First-principles data

With r²SCAN, we obtain for neutral antisite P on the Sb sublattice (P_Sb) (site 1 of 2) in ordered AlP₀.₄Sb₀.₆ (Imm2, No. 44) (30 atoms/cell) a mean radial displacement of the defect's first coordination shell (positive outward) of -0.208 Å and a maximum host-atom displacement Δr_max of 0.235 Å.
Calculations on Fe₄Pt₅Ni₄ (I4/m, No. 87) with EAM (force field) yield a wavenumber of the lowest-lying optical phonon at the Brillouin zone centre (negative if imaginary) of 58.72 cm-1.
With HSE06, we obtain for neutral antisite Si on the Ge sublattice (Si_Ge) (site 2 of 2) in ordered Sn₀.₂₅Si₀.₂₅Ge₀.₅ (Pmc2₁, No. 26) (vs. pure elements, 32 atoms/cell) a ΔE_f of 0.13 eV.
Calculations on a (001) slab of WPt₃ (Pmmn, No. 59) (film thickness 9.7 Å) with HSEsol+SOC (remark: doubtful: it includes the strain energy of another functional's geometry) yield a surface energy σ of 2.28 J/m^2.
With PBEsol, we obtain for NbFe₃Ga₂ (P3̄m1, No. 164) (remark: without LO-TO splitting) a maximum zone-center phonon frequency (no LO-TO splitting) of 291 cm-1.
With r²SCAN, we obtain for a neutral vacancy on the Pt sublattice (V_Pt) (11-fold site) in Pt₅SiBi (P4/mmm, No. 123) (vs. pure elements, 28 atoms/cell) a ΔE_f of 0.82 eV.
Calculations on Mo-site vanadium in Mo₂CSi (P6̄m2, No. 187) (1 out of 18) with HSEsol yield a mean density of states in a window of roughly ±0.4 eV centred on E_F of 0.372 states/eV per atom.
Calculations on a neutral vacancy on the Sb sublattice (V_Sb) (site 1 of 2) in ScBiSb₂Te₆ (Cm, No. 8) (vs. pure elements, 30 atoms/cell) with LDA yield a ΔE_f of 1.93 eV.
Calculations on Au₄Cu₃Ga (Fmmm, No. 69) with r²SCAN yield a V/N of 15.0 Å^3/atom.
Calculations on a (100) slab of Ti₃Ag (P4/nmm, No. 129) (film thickness 7.2 Å) with HSE06 yield a computed bandgap of 0.00 eV.
When AgGaTe2 (I-42d) is measured, the volume is 29.51 Å³/atom (diffraction). Calculations on chalcopyrite AgGaTe₂ with r²SCAN yield a V/N of 30.5 Å^3/atom.
Calculations on Ru₃CoAgAl₅ (Cm, No. 8) with HSE06 yield a mean density of states in a window of roughly ±0.4 eV centred on E_F of 0.221 states/eV per atom, a spin polarization ratio near the Fermi energy of -1.65 % and a maximum local spin moment of 2.472 μB.